DFT results

- wurtz-stannite Ag2CdSiS4: HSE06 theoretical widest gap near the Fermi level 2.237 eV, theoretical gap between filled and empty levels 2.237 eV; vs measured: band gap = 2.56 eV (powder, diffuse reflectance)
- orthorhombic Cd8SeTe7 (Fmm2, no. 42), Sb_Te (site 1 of 3), 14.3% Sb doping: HSE06 theoretical widest gap near the Fermi level 1.004 eV, theoretical gap between filled and empty levels 0.000 eV
- trigonal Sc2Se3 (P-31c, no. 163): PBEsol theoretical widest gap near the Fermi level 0.756 eV, theoretical gap between filled and empty levels 0.756 eV; vs measured: Sc2Se3 (Fddd): band gap = 2.13 eV
- trigonal Mg3Cd2ZnSe6 (P3m1, no. 156): DD-RSH-CAM theoretical widest gap near the Fermi level 2.792 eV, theoretical gap between filled and empty levels 2.792 eV
- tetragonal Al4PAs3 (I-42m, no. 121), Al_As (q = 0) (site 2 of 2), periodic cell with 64 atoms: HSE06 (remark: doubtful) theoretical widest gap near the Fermi level 0.376 eV, theoretical gap between filled and empty levels 0.376 eV
- scheelite-type BaWO4, Hf_W, on 1 of 4 sublattice sites: r2SCAN+rVV10 theoretical widest gap near the Fermi level 3.921 eV, theoretical gap between filled and empty levels 0.390 eV
- rhombohedral ScZn3AlO6 (R3m, no. 160), Ga_Zn (site 2 of 3), on 1 of 12 sublattice sites: HSE06 theoretical widest gap near the Fermi level 3.364 eV, theoretical gap between filled and empty levels 0.000 eV
- tetragonal BaSrTe2 (P4/mmm, no. 123), V_Ba (q = 0), periodic cell with 32 atoms: r²SCAN (remark: doubtful: the moment doesn't fit the electron count, so bands are partly filled on this k-mesh) theoretical widest gap near the Fermi level 2.090 eV, theoretical gap between filled and empty levels 0.000 eV